Simulation summary

Q: What does SevenNet-l3i5 (machine-learned potential) give for Au3AgSn3 (space group Cm) ((100) biaxial strain, ε = -0.5%)?
A: The volume is 23.0 Å³ per atom.

Q: What does PBEsol+DMFT give for Mg2NiO4 (space group Imma)?
A: The largest lasting moment of a d shell in the paramagnet is 0.000 μB and the largest instantaneous moment of a d shell is 1.178 μB.

Q: What does rev-vdW-DF2 give for YAlCl6 (space group C2) ((001) biaxial strain, ε = +2%) (remark: doubtful)?
A: The hole mass (harmonic mean over directions) is 1.585 m_e.

Task: estimate the DFT-PBEsol result for TaTiW4 (space group C2/m) (-0.8% uniaxial deformation along [010]).
Answer: density of states within about 0.2 eV of the Fermi level 0.645 states/eV per atom, energy relative to the unstrained cell 1.142 meV/atom and uniaxial stress, positive in tension -2.779 GPa

Q: What does DFT-r2SCAN give for Sc4SnSe3 (space group Cmmm) (-2.25% biaxial strain in the (010) plane)?
A: The lattice constant a is 7.746 Å, the lattice constant b is 11.25 Å, the lattice constant c is 3.834 Å, the density is 5.323 g/cm³, the mean distance to the nearest neighbour is 2.712 Å and the shortest distance from Sc to its first shell of neighbours is 2.674 Å.

Q: What does DFT (LDA) give for Ba2ScSe4 (space group I4/mmm) (remark: doubtful: the average over energy may be far from the value at the Fermi level itself, and can even change the other way)?
A: The density of states within about 0.2 eV of the Fermi level is 1.027 states/eV per atom.

Q: What does BEEF-vdW give for NbMo2CrN4 (space group P3m1) (P3m1 configuration, 14% heteroatomic pairs)?
A: The density of states within about 0.4 eV of the Fermi level is 0.591 states/eV per atom and the energy relative to the P3m1 order with 9% unlike pairs is -3.158 meV/atom.

Q: What does DFT-PBEsol give for ZrRuCuAl (space group F-43m)?
A: The elastic constant C44 is 68.24 GPa, the Poisson's ratio (Hill average) is 0.374, the longitudinal speed of sound in a polycrystal is 5.464 km/s, the transverse speed of sound in a polycrystal is 2.451 km/s and the elastic Debye temperature is 333.1 K.

Q: What does GW (G0W0 from HSE06) give for CO2 (carbon dioxide) (space group Pbcn)?
A: The calculated band gap is 10.88 eV.

Q: What does DD-r2SCANH give for KAlTe2 (space group C2/c)?
A: The calculated band gap is 3.57 eV.

Task: estimate the r2SCAN+SOC result for LaRuPbSi (space group P21/m) (+1% uniaxial deformation along [010]).
Answer: density of states within about 0.2 eV of the Fermi level 0.380 states/eV per atom

Q: What does PET-MAD-S 1.6 (machine-learned potential) give for SnS (space group P63/mmc) (at 1.5 GPa)?
A: The volume is 24.4 Å³ per atom.
In experiments on SnS (Pnma) at ambient pressure, the volume is 24.31 Å³/atom (diffraction).

Q: What does DFT-r2SCAN give for MgHg2Zn2Se5 (space group R3m)?
A: The electron effective mass is 0.07 electron masses.

Task: estimate the DFT-PBEsol result for MoWN2 (space group P-6m2) (at 10 GPa).
Answer: calculated band gap 0.00 eV

Q: What does SevenNet-0 (machine-learned potential) give for K2SrZn2Se3S (space group P1) (P1 order with 44% unlike pairs)?
A: The formation energy is -1.22 eV per atom.

Q: What does MACE-MPA-0 (machine-learned potential) give for CrRh (space group Amm2)?
A: The shear modulus (Hill average) is 86.91 GPa, the Young's modulus (Hill average) is 224.3 GPa, the Poisson's ratio (Hill average) is 0.290, the longitudinal speed of sound in a polycrystal is 5.484 km/s, the transverse speed of sound in a polycrystal is 2.980 km/s and the elastic Debye temperature is 419.4 K.

Task: estimate the DFT-r2SCAN result for AuCuIn2 (space group P-6m2) (remark: doubtful).
Answer: mean Fermi velocity 9.629 10⁵ m/s

Task: estimate the DFT (LDA) result for Nb2WMo (space group P4/mmm).
Answer: calculated band gap 0.00 eV

Task: estimate the DFT-HSE06 result for Pb2CdSn2S5 (space group R-3m) ((0001) biaxial strain, ε = -0.5%).
Answer: calculated smallest direct gap 0.654 eV, energy relative to the unstrained cell 0.416 meV/atom and mean in-plane stress, positive in tension -0.478 GPa

Q: What does PET-OMat-S (machine-learned potential) give for Ag5Li4 (space group I4/mmm)?
A: The elastic constant C11 is 29.92 GPa, the elastic constant C12 is 40.47 GPa, the elastic constant C13 is 26.18 GPa, the elastic constant C33 is 37.93 GPa and the elastic constant C44 is 18.58 GPa.

Task: estimate the rev-vdW-DF2 result for ZrSnSe4 (space group Imm2).
Answer: volume 26.2 Å³ per atom

Task: estimate the r2SCAN+rVV10 result for Sn2PtS6 (space group P-3m1) (remark: doubtful: it includes the strain energy of another functional's geometry).
Answer: formation energy -0.56 eV per atom

Task: estimate the DFT (LDA) result for CsNa2TaSe3O (space group Cm).
Answer: electron effective mass 1.16 electron masses

Q: What does DFT-r2SCAN give for Mg2AgH5 (space group Cmcm)?
A: The volume is 10.8 Å³ per atom.